DFT (LDA) run on LaSb3O8 in Cm finished: electron band mass = 1.48 mₑ
DFT-PBEsol run on HgBa2Ca2Zn3O8 in P4/mmm finished: crystallographic density Dx = 6.100 g cm⁻³, average nearest-neighbor distance = 2.137 Å, a-axis length = 3.953 Å, unit-cell edge length c = 15.32 Å, mean distance between the zinc site and the 4 closest atoms = 1.978 Å
CHGNet 0.3.0+D3(BJ) (machine-learned potential) run on Zr2SnSiO8 in I-4m2, +1% isotropic strain within the (001) plane finished: cell volume per atom = 13 Å3/atom
DFT-PBEsol run on Sn6SSe2Te3 in C2/m, +2% isotropic strain within the (001) plane finished: a-axis length = 7.612 Å, cell parameter along the b axis = 13.19 Å, unit-cell edge length c = 7.288 Å, crystallographic density Dx = 6.224 g cm⁻³, average nearest-neighbor distance = 2.992 Å, distance from selenium to the closest atom in its first coordination shell = 2.995 Å
DFT-PBEsol run on MnFe2Ni3 in C2/m finished: net spin moment = 1.5 Bohr magnetons per atom
Stillinger-Weber (force field) run on Cd2Zn2S3Se in R3m (remark: without LO-TO splitting) finished: highest phonon wavenumber at q = 0 (without LO–TO splitting) = 447 cm^-1
PBE+U run on Ca2FeTaO6 in P21/m finished: net spin moment = 0.0 Bohr magnetons per atom
DFT-r2SCAN run on Rb2KInF6 in Fm-3m, +3.6% biaxial strain in the (001) plane, other dimensions held finished: electron band mass = 0.57 mₑ
r²SCAN+rVV10 run on InBNP in Amm2 finished: cell volume per atom = 17 Å3/atom
MACE-MPA-0 (machine-learned potential) run on CeMg2 Laves phase finished: heat of formation = 0.0 eV per atom
DFT-r2SCAN run on Na3PaF8 in I4/mmm, +2.4% uniaxial strain along [001] finished: calculated band gap Eg = 4.9 eV
DFT (LDA) run on ordered W0.5Mo0.5N in Pmm2 finished: average DOS within approximately ±0.2 eV of the Fermi level = 0.501 states/eV per atom, mean carrier speed at the Fermi energy = 5.711 10⁵ m/s
MACE-MPA-0 (machine-learned potential) run on Li2AgP in P63/mmc finished: c44 = 19.65 GPa, νH = 0.301, polycrystalline longitudinal sound velocity = 4.619 km/s, transverse sound velocity vt of the polycrystalline aggregate = 2.463 km/s, θD from the mean sound velocity = 326.3 K
DFT-r2SCAN run on PtNiGeSi in P21/m finished: heat of formation = -0.5 eV per atom
DFT-PBEsol run on zinc-blende CdSe, +1% isotropic strain within the (001) plane finished: calculated lowest direct band-gap energy E_dir = 0.384 eV [measured: unstrained CdSe (zincblende, F-43m): band gap = 1.7 eV (300 K)]
PET-OMat-S (machine-learned potential) run on CuZnO2 in P-4m2, +1% isotropic strain within the (001) plane finished: E_strain = 0.255 meV atom⁻¹, average in-plane normal stress (+ tensile, − compressive) = 0.422 GPa
DFT (LDA) run on Bi2S3 in R-3m (remark: without LO-TO splitting) finished: highest phonon wavenumber at q = 0 (without LO–TO splitting) = 272 cm^-1
DFT-PBE run on RuCo in C2/m, uniaxially strained by +0.75% along [010] finished: average DOS within approximately ±0.2 eV of the Fermi level = 1.287 states/eV per atom, mean carrier speed at the Fermi energy = 3.073 10⁵ m/s, spin polarization near the Fermi level = 7.75 %, highest spin magnetic moment among all atomic sites = 1.031 μ_B, E_strain = 0.620 meV atom⁻¹, tension-positive uniaxial stress = 2.348 GPa
DFT-PBE run on BiIn3Se2Te4, sheet finished: lowest Γ-point phonon frequency excluding acoustic modes (imaginary reported as negative) = -40.85 cm^-1
DFT-PBE run on TaO2F in P4/mmm, uniaxially strained by +1.5% along [110] finished: calculated band gap Eg = 1.3 eV [measured: unstrained TaO2F (Pm-3m): optical gap = 4.1 eV (powder, diffuse reflectance)]
PET-OMat-S (machine-learned potential) run on Mn2PI in P-6m2 (remark: not the ground state) finished: c44 = 4.65 GPa, νH = 0.195
PET-OMat-S (machine-learned potential) run on TaPtS4 in P2/m (remark: doubtful: it includes the strain energy of another functional's geometry) finished: heat of formation = -0.6 eV per atom
PW91 run on IrRuCl6, sheet, -1% uniaxial strain along a shortest lattice vector finished: vacuum work function = 5.7 eV
AM05 run on HfZrAl3C4 in P-6m2 (remark: doubtful) finished: average DOS within approximately ±0.4 eV of the Fermi level = 0.105 states/eV per atom
MACE-MPA-0 (machine-learned potential) run on BaCaW2O8 in I-4, under 15 GPa pressure finished: cell volume per atom = 13 Å3/atom
PBE+D3(BJ) run on SnMgO2 in P4mm, under 4 GPa pressure finished: cell volume per atom = 15 Å3/atom
DFT-PBE run on perovskite CsCdF3 finished: static dielectric constant ε0 = 10
PBE0@PBE run on Ta2O5 in Pmm2, +1% isotropic strain within the (001) plane finished: calculated band gap Eg = 4.4 eV [measured: unstrained Ta2O5 (Amm2): band gap = 4.0 eV (powder, diffuse reflectance)]
BLYP run on WC-type MoN in P-6m2 finished: cell volume per atom = 11 Å3/atom [measured: MoN (P63mc): volume = 10.01 Å³/atom (diffraction)]
vdW-DF-C09 run on MnSnS3 in R3m finished: cell volume per atom = 19 Å3/atom
PBE+SOC run on InBi in Pmmn finished: average DOS within approximately ±0.4 eV of the Fermi level = 0.489 states/eV per atom
PBE+U run on monoclinic FePO4 finished: highest spin magnetic moment among all atomic sites = 4.320 μ_B [measured: FePO4 (Pnma): ordered moment = 4.15 μB (for Fe, at 2 K, by neutron diffraction, on a powder)]